Simulation summary

Crystal	Symmetry	System	Method	Remark	Result	measured
monoclinic AsSeBr	P21/m, No. 11	fixed AsSeCl cell	CAM-B3LYP	-	calculated bandgap 3.8 eV	-
monoclinic Cs2Ga2Bi2O	C2/m, No. 12	-	HSE	-	E_f -0.7 eV per atom	-
L12 Pt3In	-	-	r²SCAN	-	volume 16 Å3/atom	volume = 15.86 Å³/atom (diffraction)
rhombohedral MgHg3ZnTe5	R3m, No. 160	uniaxial [11-20] strain of +2.4%, laterally clamped	MACE-MPA-0 (machine-learned potential)	-	ΔE vs. the undeformed cell 3.566 meV atom⁻¹; uniaxial stress (tension positive) 1.343 GPa	-
tetragonal Cu2ZnCl4	P-42m, No. 111	-	GGA-PBEsol	-	calculated bandgap 1.3 eV	-
cubic CuInGe	F-43m, No. 216	-	LAK	doubtful: it includes the strain energy of another functional's geometry	E_f 0.2 eV per atom	-
cubic Nb2Ru6B	Fm-3m, No. 225	-	HSE	without LO-TO splitting	highest phonon wavenumber at q = 0 (without LO–TO splitting) 671 1/cm	-
rhombohedral Ga4AlPAs4	R3m, No. 160	-	PET-OMat-S+D3(BJ) (machine-learned potential)	-	elastic stiffness constant C44 35.68 GPa; isotropic Poisson ratio (VRH) 0.256; Vickers hardness HV from an empirical formula 6.153 GPa; aggregate compressional wave velocity VP 5.125 km/s; polycrystalline transverse sound velocity 2.936 km/s; Debye temperature from elastic constants 344.7 K	-
Mg4ZnS5	I-4m2	-	SevenNet-0 (machine-learned potential)	-	bulk modulus K 56 GPa	-
monoclinic In2SeS	Cm, No. 8	-1% [010] uniaxial strain	rev-vdW-DF2	-	ΔE vs. the undeformed cell 0.428 meV atom⁻¹; uniaxial stress (tension positive) -0.536 GPa	-
monoclinic K2CaSn2S4	C2/m, No. 12	under biaxial strain of +3.6% in the (100) plane	GGA-PBEsol	-	volume 31 Å3/atom	-
tetragonal AgZr2Sn	I4/mmm, No. 139	-	GGA-PBEsol	-	bulk modulus K 118 GPa	-